{"formula": "rhombohedral ZrSn(BO3)2", "sg": "R-3", "xc": "r²SCANh", "remark": "without LO-TO splitting", "highest-frequency Γ mode without LO–TO splitting [cm⁻¹]": 1252}
{"formula": "smirnite (Bi2O2(TeO3))", "xc": "PBE0", "remark": "without LO-TO splitting", "highest-frequency Γ mode without LO–TO splitting [cm⁻¹]": 793, "experiment": "Bi2O2(TeO3) (Aem2): highest zone-centre phonon 762 cm⁻¹ (nanostructure, 20 nm, Raman)"}
{"formula": "monoclinic Ca2Cd2TeSe3", "sg": "C2", "xc": "HSEsol", "remark": "without LO-TO splitting", "highest-frequency Γ mode without LO–TO splitting [cm⁻¹]": 222}
{"formula": "monoclinic lithium cadmium titanium oxide Li2CdTiO4", "sg": "P2/c", "xc": "r²SCANh", "remark": "without LO-TO splitting", "highest-frequency Γ mode without LO–TO splitting [cm⁻¹]": 715}
{"formula": "monoclinic strontium copper oxide Sr4Cu2O7", "sg": "P2_1/c", "xc": "HSE06", "remark": "without LO-TO splitting", "highest-frequency Γ mode without LO–TO splitting [cm⁻¹]": 716}
{"formula": "tetragonal cadmium beryllium telluride Cd4BeTe5", "sg": "I-4", "xc": "B3LYP", "remark": "without LO-TO splitting", "highest-frequency Γ mode without LO–TO splitting [cm⁻¹]": 372}
{"formula": "rhombohedral yttrium copper selenide YCu3Se3", "sg": "R-3", "xc": "HSE06", "remark": "without LO-TO splitting", "highest-frequency Γ mode without LO–TO splitting [cm⁻¹]": 201}
{"formula": "In2SiO5", "sg": "C2/c", "xc": "HSE06", "remark": "without LO-TO splitting", "highest-frequency Γ mode without LO–TO splitting [cm⁻¹]": 1020}